Calculated properties

| formula | symmetry | theory | bulk modulus [GPa] | lab value |
|---|---|---|---|---|
| LaAgSnTe3 | P21/m | r2SCAN+rVV10 | 39 | - |
| Fe3B4 | Immm | r2SCAN | 265 | - |
| Mg2NiGe2 | C2/m | r2SCAN | 85 | - |
| Ni4RuZn5 | Pmmm | r2SCAN | 175 | - |
| BaZnAsF | P4/nmm | r2SCAN | 55 | bulk modulus 56 GPa (powder, synchrotron XRD in a diamond anvil cell to 17.5 GPa) |
| AgSbS3 | R-3 | r2SCAN+rVV10 | 46 | - |
| Sc2Hf2Ag | I4/mmm | r2SCAN | 83 | - |
| LaAuO3 | Pbcm | r2SCAN | 116 | - |
| Sc6Cu5Ag | Cmmm | r2SCAN | 95 | - |
| VMn2Al5 | I4/mmm | r2SCAN | 109 | - |
| HgTaS2 | R-3m | r2SCAN+rVV10 | 38 | - |
| C8H8Cu3Na2O16 | P-1 | r2SCAN+rVV10 | 19 | - |